We ran MACE-MPA-0 (machine-learned potential) on LaB12Pb in P4/mmm and found that its lowest zone-centre optic mode frequency (negative when imaginary) is 62.27 cm^-1.
We ran r2SCAN on HgZn3Te4 in P3m1 and found that its elastic modulus C33 is 96.08 GPa, its elastic modulus C44 is 17.70 GPa, its Poisson's ratio νH in the Hill approximation is 0.300, its polycrystalline longitudinal sound velocity is 3.447 km s⁻¹, its aggregate shear-wave velocity VS is 1.841 km s⁻¹ and its Debye temperature from elastic constants is 196.9 K.
When L10 TiAl is calculated with PBE, the density of electronic states g(E) within roughly 0.2 eV on either side of the Fermi level is 0.888 states/eV per atom, the average band velocity magnitude at EF is 3.714 10⁵ m/s and the relative energy E_rel (reference: P-6m2 structure) is -156.9 meV/atom.
We ran PBEsol on Ta2Nb2WC5 in R-3m (under biaxial strain of +2% in the (0001) plane, other dimensions fixed) and found that its elastic strain energy is 19.65 meV/atom and its average in-plane stress (tensile positive) is 14.57 GPa.
When Sc3GaAs4 in P3m1 is calculated with MACE-MPA-0 (machine-learned potential) (remark: doubtful), the lowest zone-centre optic mode frequency (negative when imaginary) is 37.06 cm^-1.
We ran rev-vdW-DF2 on 3R graphite (C) (initial structure: R-3m, variant 2) and found that its bulk modulus K is 159 GPa. Experimentally, C (diamond, Fd-3m) has a bulk modulus of 460 GPa.
When Ga3AlAs4 in Cc is calculated with PBE+D3(BJ) (remark: doubtful: it includes the strain energy of another functional's geometry), the ΔE relative to the Pm configuration is 0.015 meV/atom.
When hexagonal-diamond Ge is calculated with PBE, the atomic volume is 24 Å³ per atom. Experimentally, Ge (Fd-3m) has a volume of 22.64 Å³/atom (298 K, diffraction).
When Li2GeO3 in Cmc2_1 (under biaxial strain of +1% in the (010) plane, other dimensions fixed) is calculated with r2SCAN, the lowest zone-centre optic mode frequency (negative when imaginary) is 154.9 cm^-1.
We ran PBE on fcc Pd and found that its atomic volume is 15 Å³ per atom. When it is measured, the volume is 14.75 Å³/atom (diffraction).
When L10 PdZn in P4/mmm is calculated with PBE, the density of electronic states g(E) within roughly 0.2 eV on either side of the Fermi level is 0.225 states/eV per atom and the average band velocity magnitude at EF is 10.48 10⁵ m/s.
When In3GaN4 in Cm (Cm order with 46% unlike pairs) is calculated with r2SCAN, the energy difference ΔE with respect to the Cm arrangement having 42% dissimilar-atom pairs is -13.20 meV/atom.